Relaxed structures from a DFT study of interstitial Fe in Dy2O3 (Ia-3)

They can include metastable forms and reference structures, such as a clean host or a free molecule. Learned potentials proposed many of the starting structures, and made any amorphous part.

A periodic cell (Dy32FeO48, charge +1, atomic moments summing to 2.9 μB), relaxed in r2SCAN with forces of up to 0.12 eV/Å left:
81
Lattice="0 0 -10.5989 0 10.5989 0 10.5989 0 0" pbc="T T T"
Dy 0.008 5.295 -10.582
O 3.801 1.379 -9.563
O 6.771 3.922 -9.584
O 1.515 6.667 -9.548
O 9.035 9.21 -9.463
O 9.549 1.516 -9.23
O 1.05 3.802 -9.216
O 6.43 6.855 -9.211
O 4.233 9.101 -9.24
O 6.658 1.066 -9.101
O 3.929 4.273 -9.11
O 1.374 9.583 -9.126
O 9.209 6.432 -9.035
Dy 5.275 2.652 -8.299
Dy 0.109 7.96 -8.274
Dy 2.986 0.016 -7.96
Dy 7.622 5.187 -7.961
Dy 8.275 0.11 -7.936
Dy 2.312 5.281 -7.937
Fe 7.949 7.948 -7.948
Dy 0.023 2.645 -7.598
Dy 5.189 7.936 -7.623
O 6.688 9.464 -6.862
O 1.37 1.024 -6.787
O 9.24 4.231 -6.796
O 3.924 6.313 -6.771
O 4.248 1.495 -6.681
O 6.349 3.781 -6.667
O 1.065 6.795 -6.657
O 9.467 9.041 -6.686
O 6.862 6.686 -6.433
O 9.127 1.375 -6.313
O 1.497 3.918 -6.334
O 3.783 9.229 -6.349
Dy 5.29 0.002 -5.315
Dy 2.649 2.298 -5.295
Dy 7.96 2.985 -5.282
Dy 0.004 5.293 -5.294
Dy 5.315 5.289 -5.296
Dy 2.653 7.598 -5.276
Dy 0.001 10.581 -5.291
Dy 7.938 8.274 -5.189
O 6.788 1.369 -4.274
O 3.819 3.927 -4.268
O 9.102 6.657 -4.232
O 1.496 9.217 -4.248
O 1.033 1.48 -3.927
O 9.562 3.801 -3.918
O 4.273 6.786 -3.929
O 6.314 9.124 -3.925
O 3.929 1.03 -3.819
O 6.681 4.247 -3.801
O 1.38 6.334 -3.801
O 9.23 9.548 -3.782
Dy 5.295 2.647 -3
Dy 0.017 7.937 -2.986
Dy 7.598 0.021 -2.654
Dy 2.299 0.003 -2.648
Dy 2.999 5.294 -2.65
Dy 8.299 5.276 -2.644
Dy 0.003 2.649 -2.298
Dy 5.281 7.959 -2.312
O 9.217 1.05 -1.497
O 1.37 4.267 -1.479
O 6.667 6.348 -1.516
O 3.918 9.562 -1.497
O 6.336 1.497 -1.38
O 4.266 3.817 -1.371
O 9.583 6.772 -1.373
O 1.026 9.109 -1.37
O 3.802 6.679 -1.05
O 6.796 9.239 -1.066
O 1.479 1.369 -1.03
O 9.109 3.928 -1.024
Dy 7.96 7.621 -0.109
Dy 5.295 0.004 -0.004
Dy 10.582 0.007 -0.002
Dy 7.938 2.311 -0.016
Dy 2.65 2.999 -0.003
Dy 5.297 5.315 -0.007
Dy 2.646 8.298 -0.022

A periodic cell (Dy32FeO48, charge +3, atomic moments summing to 1 μB), relaxed in r2SCAN:
81
Lattice="0 0 -10.5989 0 10.5989 0 10.5989 0 0" pbc="T T T"
Dy 2.656 2.994 -10.592
O 3.805 1.384 -9.563
O 6.764 3.946 -9.606
O 1.496 6.666 -9.533
O 4.207 9.089 -9.255
O 8.861 9.137 -9.304
O 9.533 1.494 -9.231
O 1.05 3.795 -9.217
O 6.642 1.093 -9.09
O 3.929 4.296 -9.126
O 6.593 7.036 -9.138
O 1.352 9.607 -9.134
O 9.139 6.593 -8.86
Dy 5.259 2.673 -8.298
Dy 0.177 7.972 -8.243
Dy 2.985 0.029 -7.968
Dy 7.655 5.121 -7.972
Dy 8.242 0.176 -7.925
Dy 2.313 5.269 -7.929
Fe 7.949 7.948 -7.949
Dy 5.121 7.924 -7.654
Dy 0.04 2.624 -7.599
O 6.759 9.303 -7.036
O 1.37 1.002 -6.771
O 9.255 4.204 -6.807
O 3.947 6.288 -6.763
O 9.305 8.861 -6.759
O 4.248 1.502 -6.68
O 6.364 3.802 -6.666
O 1.092 6.807 -6.642
O 7.035 6.758 -6.592
O 3.803 9.23 -6.364
O 9.133 1.352 -6.291
O 1.493 3.913 -6.334
Dy 5.242 0.022 -5.281
Dy 2.642 2.303 -5.305
Dy 7.968 2.984 -5.269
Dy 5.282 5.241 -5.275
Dy 0.005 5.292 -5.292
Dy 2.673 7.598 -5.259
Dy 0.022 0.017 -5.242
Dy 7.925 8.241 -5.122
O 6.77 1.369 -4.297
O 3.83 3.927 -4.274
O 9.091 6.641 -4.203
O 1.501 9.216 -4.25
O 1.024 1.468 -3.927
O 9.563 3.804 -3.913
O 4.296 6.77 -3.929
O 6.291 9.132 -3.946
O 3.928 1.024 -3.829
O 6.681 4.249 -3.796
O 1.385 6.333 -3.805
O 9.231 9.532 -3.803
Dy 5.306 2.642 -2.995
Dy 0.03 7.928 -2.984
Dy 7.599 0.039 -2.675
Dy 2.995 5.305 -2.655
Dy 8.299 5.258 -2.624
Dy 2.303 10.591 -2.643
Dy 10.591 2.655 -2.304
Dy 5.269 7.967 -2.314
O 9.216 1.048 -1.502
O 1.371 4.273 -1.469
O 6.666 6.364 -1.495
O 3.914 9.562 -1.494
O 6.334 1.493 -1.385
O 4.275 3.829 -1.371
O 9.607 6.763 -1.352
O 1.003 9.126 -1.37
O 6.807 9.255 -1.095
O 1.469 1.371 -1.024
O 9.127 3.928 -1.001
O 3.797 6.68 -1.048
Dy 7.972 7.655 -0.177
Dy 5.276 5.28 -0.056
Dy 5.293 0.005 -0.006
Dy 0.017 0.056 -0.023
Dy 7.929 2.313 -0.029
Dy 0.057 5.275 -0.017
Dy 2.625 8.298 -0.039

A periodic cell (Dy32FeO48, charge +3, atomic moments summing to 2.9 μB), relaxed in r2SCAN with forces of up to 0.14 eV/Å left:
81
Lattice="0 0 -10.5989 0 10.5989 0 10.5989 0 0" pbc="T T T"
O 3.793 1.376 -9.561
O 6.74 3.888 -9.633
O 1.477 6.678 -9.52
O 6.394 6.818 -9.271
O 4.194 9.095 -9.254
O 9.54 1.469 -9.218
O 1.041 3.809 -9.22
O 8.699 9.087 -9.216
O 6.643 1.081 -9.072
O 3.913 4.275 -9.128
O 1.322 9.599 -9.118
O 9.106 6.591 -8.883
Dy 5.246 2.658 -8.303
Dy 0.163 7.979 -8.194
Dy 2.98 0.023 -7.959
Dy 7.643 5.072 -8.033
Dy 8.255 0.225 -7.863
Dy 2.319 5.274 -7.938
Fe 7.949 7.948 -7.949
Dy 5.135 7.917 -7.703
Dy 0.052 2.639 -7.594
O 6.792 9.305 -7.014
O 1.386 1.023 -6.769
O 9.255 4.216 -6.825
O 3.977 6.297 -6.779
O 4.258 1.488 -6.677
O 6.357 3.828 -6.679
O 7.198 6.809 -6.681
O 1.104 6.801 -6.643
O 9.504 9.078 -6.626
O 3.821 9.218 -6.376
O 9.157 1.41 -6.264
O 1.505 3.921 -6.335
Dy 0.03 0.008 -5.258
Dy 5.251 0.014 -5.283
Dy 2.645 2.3 -5.299
Dy 7.966 3.005 -5.271
Dy 5.256 5.221 -5.258
Dy 0.008 5.297 -5.299
Dy 2.68 7.606 -5.265
Dy 8.009 8.311 -5.107
O 6.786 1.363 -4.3
O 3.832 3.923 -4.279
O 9.1 6.659 -4.212
O 1.526 9.218 -4.235
O 6.32 9.119 -3.954
O 1.06 1.499 -3.907
O 9.56 3.817 -3.917
O 4.285 6.766 -3.938
O 3.946 1.013 -3.829
O 6.674 4.246 -3.799
O 1.384 6.333 -3.808
O 9.258 9.55 -3.748
Dy 5.304 2.635 -2.985
Dy 0.045 7.932 -2.966
Dy 7.601 0.034 -2.659
Dy 2.313 0.003 -2.648
Dy 2.985 5.293 -2.65
Dy 8.296 5.264 -2.639
Dy 10.593 2.663 -2.313
Dy 5.254 7.964 -2.332
O 9.223 1.051 -1.499
O 1.352 4.284 -1.469
O 6.64 6.346 -1.55
O 3.915 9.563 -1.49
O 6.337 1.48 -1.381
O 4.239 3.798 -1.391
O 1.013 9.13 -1.36
O 9.577 6.777 -1.344
O 3.772 6.678 -1.064
O 6.797 9.238 -1.087
O 1.466 1.374 -1.019
O 9.111 3.934 -0.998
Dy 7.888 7.585 -0.191
Dy 5.29 0 0.001
Dy 0.043 0.076 -0.04
Dy 7.931 2.293 -0.028
Dy 2.654 2.998 0.001
Dy 0.048 5.283 -0.015
Dy 5.269 5.289 -0.04
Dy 2.619 8.289 -0.033

A periodic cell (Dy32FeO48, charge +3, atomic moments summing to 4.8 μB), relaxed in r2SCAN with forces of up to 0.19 eV/Å left:
81
Lattice="0 0 -10.5989 0 10.5989 0 10.5989 0 0" pbc="T T T"
Dy 0.044 5.277 -10.596
O 3.804 1.385 -9.567
O 6.764 3.943 -9.609
O 1.514 6.666 -9.534
O 4.201 9.094 -9.252
O 8.875 9.166 -9.346
O 9.533 1.509 -9.23
O 1.055 3.793 -9.212
O 6.546 7.017 -9.174
O 6.645 1.099 -9.094
O 3.93 4.293 -9.125
O 1.354 9.609 -9.135
O 9.18 6.534 -8.892
Dy 5.253 2.668 -8.302
Dy 0.214 7.965 -8.251
Dy 2.981 0.037 -7.968
Dy 7.651 5.083 -7.97
Dy 8.247 0.214 -7.927
Dy 2.318 5.26 -7.929
Fe 7.949 7.948 -7.949
Dy 0.046 2.629 -7.595
Dy 5.084 7.931 -7.646
O 6.717 9.362 -7.005
O 1.368 1.004 -6.772
O 9.252 4.198 -6.803
O 3.945 6.287 -6.762
O 4.243 1.504 -6.684
O 6.364 3.788 -6.667
O 9.352 8.88 -6.723
O 7.023 6.73 -6.551
O 1.097 6.802 -6.645
O 3.785 9.23 -6.363
O 9.133 1.354 -6.288
O 1.494 3.912 -6.33
Dy 0.021 0.001 -5.253
Dy 5.255 0.02 -5.301
Dy 2.645 2.3 -5.295
Dy 7.97 2.982 -5.261
Dy 0.006 5.29 -5.292
Dy 5.298 5.25 -5.275
Dy 2.668 7.596 -5.251
Dy 7.93 8.248 -5.081
O 6.771 1.368 -4.296
O 3.831 3.928 -4.275
O 9.096 6.644 -4.197
O 1.501 9.213 -4.245
O 1.023 1.466 -3.927
O 9.567 3.805 -3.912
O 4.294 6.77 -3.932
O 6.287 9.134 -3.942
O 3.928 1.024 -3.829
O 6.685 4.244 -3.795
O 1.384 6.329 -3.806
O 9.232 9.533 -3.788
Dy 5.298 2.643 -2.997
Dy 0.039 7.928 -2.979
Dy 7.596 0.045 -2.67
Dy 2.996 5.297 -2.652
Dy 2.303 0 -2.646
Dy 8.302 5.252 -2.629
Dy 0.001 2.654 -2.301
Dy 5.26 7.968 -2.318
O 9.212 1.053 -1.503
O 1.37 4.274 -1.469
O 6.666 6.362 -1.51
O 3.914 9.567 -1.492
O 6.33 1.492 -1.386
O 4.275 3.83 -1.371
O 9.61 6.761 -1.356
O 1.005 9.125 -1.366
O 3.797 6.683 -1.053
O 6.801 9.252 -1.101
O 1.468 1.369 -1.023
O 9.126 3.929 -1.003
Dy 7.967 7.648 -0.217
Dy 0.001 0.047 -0.023
Dy 5.292 0.008 -0.006
Dy 7.927 2.316 -0.037
Dy 2.653 2.998 -0.003
Dy 5.277 5.296 -0.046
Dy 2.631 8.3 -0.047

A periodic cell (Dy32FeO48, charge +5, atomic moments summing to 2.9 μB), relaxed in r2SCAN with forces of up to 0.20 eV/Å left:
81
Lattice="0 0 -10.5989 0 10.5989 0 10.5989 0 0" pbc="T T T"
Dy 2.651 2.973 -10.593
O 3.801 1.375 -9.557
O 6.756 3.953 -9.62
O 1.462 6.657 -9.52
O 4.167 9.071 -9.263
O 9.515 1.464 -9.232
O 1.044 3.775 -9.221
O 8.721 9.095 -9.234
O 6.623 1.113 -9.077
O 3.917 4.293 -9.133
O 6.656 7.156 -9.106
O 1.328 9.619 -9.129
O 9.094 6.659 -8.706
Dy 5.23 2.675 -8.29
Dy 0.258 7.967 -8.214
Dy 2.974 0.039 -7.964
Dy 7.667 5.023 -7.968
Dy 8.211 0.258 -7.925
Dy 2.306 5.244 -7.928
Fe 7.939 7.94 -7.946
Dy 5.021 7.914 -7.679
Dy 0.05 2.607 -7.601
O 6.784 9.221 -7.188
O 1.361 0.99 -6.759
O 9.254 4.168 -6.815
O 3.952 6.263 -6.762
O 9.222 8.724 -6.787
O 4.236 1.508 -6.671
O 6.363 3.818 -6.659
O 7.157 6.786 -6.659
O 1.111 6.81 -6.629
O 3.818 9.224 -6.373
O 9.121 1.33 -6.272
O 1.478 3.908 -6.335
Dy 2.628 2.31 -5.298
Dy 10.597 5.282 -5.288
Dy 0.043 0.049 -5.201
Dy 5.19 0.047 -5.239
Dy 7.958 2.975 -5.248
Dy 5.233 5.196 -5.24
Dy 2.674 7.596 -5.237
Dy 7.917 8.207 -5.026
O 6.749 1.363 -4.3
O 3.808 3.913 -4.259
O 9.072 6.624 -4.17
O 1.503 9.215 -4.246
O 6.263 9.123 -3.962
O 1.024 1.472 -3.919
O 9.551 3.802 -3.912
O 4.289 6.753 -3.924
O 3.911 1.028 -3.814
O 6.665 4.239 -3.78
O 1.374 6.329 -3.807
O 9.225 9.514 -3.822
Dy 5.292 2.632 -2.978
Dy 0.039 7.922 -2.978
Dy 7.594 0.052 -2.683
Dy 2.973 5.294 -2.656
Dy 8.283 5.23 -2.611
Dy 2.306 10.587 -2.637
Dy 10.585 2.65 -2.315
Dy 5.24 7.959 -2.316
O 9.212 1.044 -1.513
O 1.368 4.254 -1.479
O 6.653 6.367 -1.472
O 3.905 9.553 -1.487
O 6.327 1.48 -1.381
O 4.255 3.81 -1.374
O 0.989 9.128 -1.369
O 9.614 6.758 -1.332
O 6.805 9.257 -1.123
O 1.47 1.369 -1.033
O 9.128 3.919 -0.993
O 3.775 6.667 -1.048
Dy 7.96 7.673 -0.268
Dy 0.045 0.086 -0.052
Dy 0.088 5.235 -0.054
Dy 5.236 5.234 -0.092
Dy 2.605 8.286 -0.057
Dy 5.28 0 -0.005
Dy 7.92 2.308 -0.044

A periodic cell (Dy32FeO48, charge +3, atomic moments summing to 4.7 μB), relaxed in r2SCAN with forces of up to 0.22 eV/Å left:
81
Lattice="0 0 -10.5989 0 10.5989 0 10.5989 0 0" pbc="T T T"
Dy 5.291 0.019 -10.572
Dy 0.01 0.057 -10.581
Dy 7.926 2.32 -10.585
Dy 2.683 2.994 -10.584
Dy 5.318 5.293 -10.573
Dy 10.595 5.259 -10.582
Dy 7.907 7.598 -10.576
Dy 2.701 8.313 -10.576
O 1.488 6.678 -9.562
O 9.12 9.235 -9.562
O 3.797 1.378 -9.517
O 6.811 3.935 -9.518
O 9.551 1.507 -9.233
O 1.058 3.809 -9.233
O 6.353 6.792 -9.19
O 4.254 9.12 -9.189
O 6.676 1.049 -9.084
O 3.932 4.266 -9.085
O 9.226 6.338 -9.125
O 1.381 9.575 -9.126
Dy 0.004 7.956 -8.486
Dy 5.303 2.657 -8.274
Dy 8.261 0.03 -7.992
Dy 2.345 5.285 -7.991
Dy 2.974 0.012 -7.917
Dy 7.633 5.302 -7.917
Dy 0.004 2.658 -7.647
Dy 5.303 7.955 -7.615
O 3.908 6.355 -6.777
O 6.701 9.557 -6.778
O 1.327 1.06 -6.746
O 4.25 1.509 -6.659
O 6.357 3.805 -6.659
O 9.279 4.255 -6.745
O 1 6.867 -6.635
O 9.607 9.043 -6.635
O 9.043 1.384 -6.382
O 1.564 3.928 -6.382
O 6.771 6.671 -6.293
O 3.836 9.241 -6.293
Fe 0.004 7.954 -5.508
Dy 5.301 0.064 -5.285
Dy 2.693 2.314 -5.296
Dy 7.915 3.001 -5.296
Dy 5.304 5.25 -5.285
Dy 10.497 0.258 -5.208
Dy 0.109 5.056 -5.209
Dy 2.876 7.578 -5.249
Dy 7.731 8.332 -5.249
O 9.365 6.83 -4.552
O 1.237 9.078 -4.563
O 6.815 1.381 -4.229
O 3.791 3.933 -4.226
O 1.064 1.52 -3.883
O 9.546 3.792 -3.883
O 4.336 6.772 -3.877
O 6.274 9.142 -3.878
O 3.925 1.052 -3.787
O 6.683 4.263 -3.789
O 1.397 6.406 -3.779
O 9.21 9.507 -3.777
Dy 5.305 2.657 -2.96
Dy 0.008 7.958 -2.768
Dy 7.596 0.014 -2.601
Dy 2.339 0.064 -2.588
Dy 3.011 5.303 -2.6
Dy 8.271 5.252 -2.593
Dy 0.004 2.656 -2.251
Dy 5.304 7.957 -2.242
O 9.241 1.049 -1.487
O 1.368 4.263 -1.488
O 6.689 6.333 -1.477
O 3.921 9.58 -1.475
O 9.511 6.759 -1.384
O 1.1 9.157 -1.384
O 6.34 1.502 -1.347
O 4.267 3.812 -1.349
O 1.538 1.381 -1.046
O 9.072 3.934 -1.048
O 3.82 6.684 -1.006
O 6.79 9.229 -1.006

A periodic cell (Dy32FeO48, charge +3, atomic moments summing to 1 μB), relaxed in r2SCAN with forces of up to 0.17 eV/Å left:
81
Lattice="0 0 -10.5989 0 10.5989 0 10.5989 0 0" pbc="T T T"
Dy 0.043 0.067 -10.537
Dy 10.566 5.247 -10.536
Dy 7.899 7.611 -10.541
Dy 2.709 8.302 -10.541
O 3.805 1.391 -9.554
O 6.803 3.924 -9.556
O 1.481 6.673 -9.502
O 9.127 9.239 -9.502
O 9.541 1.529 -9.245
O 1.068 3.784 -9.244
O 6.332 6.779 -9.209
O 4.276 9.134 -9.209
O 6.678 1.047 -9.109
O 3.93 4.264 -9.108
O 9.219 6.347 -9.075
O 1.389 9.567 -9.075
Dy 0.006 7.956 -8.351
Dy 5.305 2.656 -8.298
Dy 8.239 0.044 -7.996
Dy 2.369 5.269 -7.997
Dy 3.004 0.025 -7.935
Dy 7.604 5.288 -7.936
Dy 0.004 2.657 -7.65
Dy 5.303 7.956 -7.628
O 1.355 1.074 -6.784
O 9.253 4.241 -6.783
O 3.894 6.369 -6.8
O 6.713 9.543 -6.802
O 4.268 1.514 -6.667
O 6.339 3.8 -6.667
O 0.921 6.961 -6.48
O 9.686 8.951 -6.48
O 9.06 1.369 -6.388
O 1.548 3.945 -6.389
O 6.751 6.656 -6.329
O 3.856 9.257 -6.328
Dy 5.323 0.047 -5.299
Dy 10.572 0.21 -5.28
Dy 2.691 2.325 -5.306
Dy 7.916 2.989 -5.307
Dy 0.036 5.104 -5.278
Dy 5.285 5.267 -5.299
Dy 2.823 7.638 -5.292
Dy 7.784 8.274 -5.293
Fe 0.005 7.956 -5.136
O 9.238 6.715 -4.475
O 1.369 9.198 -4.477
O 6.834 1.366 -4.237
O 3.774 3.949 -4.237
O 1.069 1.53 -3.912
O 9.538 3.784 -3.912
O 1.23 6.606 -3.857
O 4.271 6.786 -3.895
O 6.336 9.126 -3.896
O 9.377 9.308 -3.858
O 3.935 1.049 -3.806
O 6.674 4.266 -3.807
Dy 5.305 2.657 -2.986
Dy 2.329 0.041 -2.636
Dy 7.613 0 -2.617
Dy 2.994 5.313 -2.616
Dy 8.28 5.273 -2.636
Dy 0.004 7.957 -2.591
Dy 0.004 2.657 -2.284
Dy 5.304 7.957 -2.273
O 9.266 0.999 -1.517
O 1.341 4.314 -1.517
O 6.684 6.346 -1.492
O 3.924 9.567 -1.492
O 6.365 1.474 -1.401
O 4.244 3.84 -1.401
O 9.48 6.734 -1.297
O 1.129 9.179 -1.298
O 1.53 1.393 -1.069
O 9.078 3.921 -1.067
O 3.797 6.677 -1.028
O 6.81 9.235 -1.028
Dy 5.288 0.016 -0.008
Dy 7.933 2.315 -0.018
Dy 2.675 2.998 -0.018
Dy 5.319 5.298 -0.007

A periodic cell (Dy32FeO48, charge +3, atomic moments summing to 2.9 μB), relaxed in r2SCAN with forces of up to 0.17 eV/Å left:
81
Lattice="0 0 -10.5989 0 10.5989 0 10.5989 0 0" pbc="T T T"
Dy 0.025 0.055 -10.56
Dy 10.583 5.261 -10.563
Dy 7.911 7.607 -10.56
Dy 2.697 8.308 -10.562
O 3.802 1.389 -9.543
O 6.802 3.929 -9.544
O 1.494 6.673 -9.521
O 9.118 9.236 -9.51
O 9.541 1.52 -9.241
O 1.064 3.793 -9.243
O 6.342 6.784 -9.206
O 4.267 9.129 -9.205
O 6.677 1.048 -9.099
O 3.93 4.268 -9.103
O 9.225 6.34 -9.096
O 1.385 9.571 -9.096
Dy 0.01 7.951 -8.411
Dy 5.302 2.658 -8.292
Dy 8.244 0.045 -7.998
Dy 2.362 5.27 -7.997
Dy 2.991 0.022 -7.932
Dy 7.616 5.293 -7.933
Dy 0.006 2.651 -7.656
Dy 5.31 7.958 -7.626
O 1.343 1.065 -6.764
O 9.261 4.238 -6.77
O 3.893 6.373 -6.792
O 6.728 9.54 -6.786
O 4.262 1.513 -6.667
O 6.345 3.801 -6.668
O 0.949 6.927 -6.553
O 9.694 8.946 -6.519
O 9.057 1.365 -6.382
O 1.549 3.937 -6.387
O 6.76 6.659 -6.319
O 3.856 9.257 -6.324
Dy 5.316 0.056 -5.296
Dy 2.696 2.321 -5.303
Dy 7.908 2.988 -5.304
Dy 5.295 5.26 -5.297
Dy 2.866 7.629 -5.266
Fe 0.029 7.929 -5.295
Dy 7.756 8.288 -5.253
Dy 10.546 0.241 -5.227
Dy 0.055 5.056 -5.242
O 9.266 6.738 -4.432
O 1.339 9.176 -4.432
O 6.82 1.374 -4.233
O 3.781 3.945 -4.235
O 1.069 1.543 -3.898
O 9.535 3.769 -3.901
O 1.321 6.504 -3.856
O 4.308 6.784 -3.891
O 6.295 9.132 -3.889
O 3.931 1.049 -3.802
O 6.677 4.267 -3.804
O 9.262 9.437 -3.82
Dy 5.303 2.66 -2.975
Dy 10.592 7.97 -2.707
Dy 2.325 0.032 -2.629
Dy 7.608 0.004 -2.615
Dy 2.994 5.317 -2.619
Dy 8.283 5.283 -2.63
Dy 0.001 2.656 -2.261
Dy 5.303 7.959 -2.256
O 9.249 1.023 -1.5
O 1.354 4.296 -1.512
O 6.69 6.345 -1.488
O 3.917 9.572 -1.485
O 6.351 1.492 -1.378
O 4.248 3.834 -1.385
O 9.507 6.759 -1.329
O 1.099 9.159 -1.328
O 1.525 1.382 -1.059
O 9.081 3.935 -1.059
O 3.805 6.681 -1.023
O 6.801 9.234 -1.017
Dy 5.286 0.019 0.001
Dy 7.932 2.323 -0.011
Dy 2.673 2.995 -0.013
Dy 5.319 5.297 -0.002

A periodic cell (Dy32FeO48, charge +2, atomic moments summing to 3.8 μB), relaxed in r2SCAN with forces of up to 0.15 eV/Å left:
81
Lattice="0 0 -10.5989 0 10.5989 0 10.5989 0 0" pbc="T T T"
O 3.798 1.383 -9.579
O 6.782 3.924 -9.582
O 1.462 6.692 -9.636
O 9.089 9.233 -9.591
O 9.542 1.495 -9.256
O 1.03 3.799 -9.252
O 6.324 6.798 -9.25
O 3.913 4.274 -9.152
O 4.252 9.098 -9.243
O 6.656 1.062 -9.123
O 9.211 6.352 -9.127
O 1.36 9.573 -9.145
Dy 5.284 2.664 -8.303
Dy 10.582 7.975 -8.336
Dy 2.261 5.316 -8.132
Dy 2.986 0.006 -8.01
Dy 7.591 5.29 -8.016
Dy 8.268 10.594 -8
Dy 10.57 2.612 -7.663
Dy 5.298 7.956 -7.638
O 9.193 4.208 -6.879
O 6.646 9.53 -6.854
O 1.362 1.039 -6.816
O 4.246 1.478 -6.704
O 6.34 3.825 -6.665
O 1.062 6.811 -6.723
O 9.542 9.102 -6.697
O 3.827 6.143 -6.639
O 9.087 1.352 -6.381
O 1.49 3.964 -6.356
O 6.811 6.692 -6.387
O 3.817 9.221 -6.41
Dy 10.368 5.362 -5.419
Dy 5.309 0.004 -5.337
Dy 10.56 0.004 -5.324
Dy 2.636 2.195 -5.331
Dy 7.936 2.94 -5.329
Fe 2.636 5.123 -5.326
Dy 2.632 7.76 -5.333
Dy 7.934 8.33 -5.331
Dy 5.501 5.362 -5.242
O 6.782 1.353 -4.28
O 3.786 3.96 -4.314
O 9.06 6.693 -4.273
O 1.451 9.222 -4.249
O 1.024 1.478 -3.958
O 9.53 3.828 -3.996
O 1.444 6.136 -4.021
O 6.327 9.101 -3.963
O 4.21 6.806 -3.935
O 3.908 1.04 -3.846
O 6.678 4.208 -3.782
O 9.222 9.532 -3.806
Dy 5.3 2.613 -3
Dy 10.568 7.96 -3.022
Dy 2.285 0.007 -2.65
Dy 7.599 10.594 -2.662
Dy 8.28 5.289 -2.644
Dy 3.012 5.318 -2.525
Dy 10.585 2.664 -2.357
Dy 5.29 7.977 -2.324
O 9.213 1.062 -1.538
O 1.358 4.274 -1.507
O 6.659 6.351 -1.533
O 3.911 9.573 -1.517
O 6.327 1.495 -1.405
O 4.241 3.798 -1.411
O 9.545 6.798 -1.411
O 1.018 9.099 -1.417
O 1.472 1.383 -1.081
O 9.087 3.925 -1.079
O 6.782 9.234 -1.069
O 3.809 6.694 -1.024
Dy 5.296 0.005 -0.015
Dy 10.573 0.005 -0.046
Dy 7.935 2.306 -0.031
Dy 2.635 2.969 -0.031
Dy 5.318 5.3 -0.023
Dy 10.552 5.299 -0.037
Dy 7.935 7.621 -0.031
Dy 2.635 8.326 -0.03

A periodic cell (Dy32FeO48, charge +1, atomic moments summing to 2.9 μB), relaxed in r2SCAN with forces of up to 0.12 eV/Å left:
81
Lattice="0 0 -10.5989 0 10.5989 0 10.5989 0 0" pbc="T T T"
Dy 7.94 2.301 -10.589
Dy 2.595 2.997 -10.589
Dy 5.258 5.328 -10.589
Dy 5.278 10.569 -10.588
O 3.781 1.371 -9.568
O 6.754 3.928 -9.568
O 1.471 6.671 -9.545
O 9.065 9.226 -9.545
O 9.523 1.488 -9.219
O 1.014 3.811 -9.218
O 6.32 6.803 -9.235
O 4.217 9.093 -9.235
O 6.645 1.037 -9.107
O 3.892 4.261 -9.106
O 9.199 6.343 -9.108
O 1.337 9.555 -9.107
Dy 5.268 2.649 -8.384
Dy 10.568 7.948 -8.293
Dy 7.598 5.31 -7.974
Dy 2.939 10.589 -7.974
Dy 2.284 5.302 -7.938
Dy 8.253 10.595 -7.938
Dy 10.567 2.649 -7.621
Dy 5.268 7.949 -7.631
O 1.332 1.038 -6.799
O 9.204 4.259 -6.799
O 3.916 6.345 -6.782
O 6.62 9.553 -6.783
O 4.197 1.498 -6.679
O 6.341 3.8 -6.681
O 1.017 6.801 -6.672
O 9.52 9.097 -6.672
O 6.799 6.685 -6.374
O 3.738 9.212 -6.373
O 9.082 1.369 -6.33
O 1.453 3.93 -6.331
Fe 5.266 2.651 -5.472
Dy 2.505 2.287 -5.285
Dy 8.031 3.012 -5.282
Dy 10.573 5.325 -5.3
Dy 5.321 5.427 -5.262
Dy 2.599 7.608 -5.303
Dy 7.937 8.29 -5.304
Dy 5.218 10.471 -5.263
Dy 10.563 10.572 -5.3
O 6.662 1.426 -4.325
O 3.874 3.872 -4.325
O 9.068 6.673 -4.249
O 1.47 9.225 -4.249
O 0.976 1.476 -3.909
O 9.567 3.822 -3.909
O 4.218 6.814 -3.918
O 6.319 9.084 -3.918
O 3.883 1.065 -3.793
O 6.653 4.236 -3.794
O 1.349 6.338 -3.803
O 9.188 9.558 -3.801
Dy 10.568 7.948 -2.986
Dy 5.269 2.649 -2.848
Dy 7.568 0.003 -2.657
Dy 2.969 5.296 -2.656
Dy 8.268 5.3 -2.634
Dy 2.271 10.597 -2.632
Dy 10.567 2.648 -2.284
Dy 5.269 7.948 -2.288
O 9.184 1.039 -1.499
O 1.352 4.258 -1.501
O 6.636 6.34 -1.497
O 3.901 9.556 -1.495
O 9.527 6.795 -1.371
O 1.009 9.101 -1.371
O 6.34 1.466 -1.346
O 4.196 3.832 -1.346
O 3.755 6.669 -1.062
O 6.78 9.229 -1.064
O 1.458 1.373 -1.032
O 9.079 3.925 -1.032
Dy 10.581 5.308 -0.003
Dy 7.929 7.611 -0.007
Dy 2.606 8.287 -0.006
Dy 10.557 10.589 -0.002
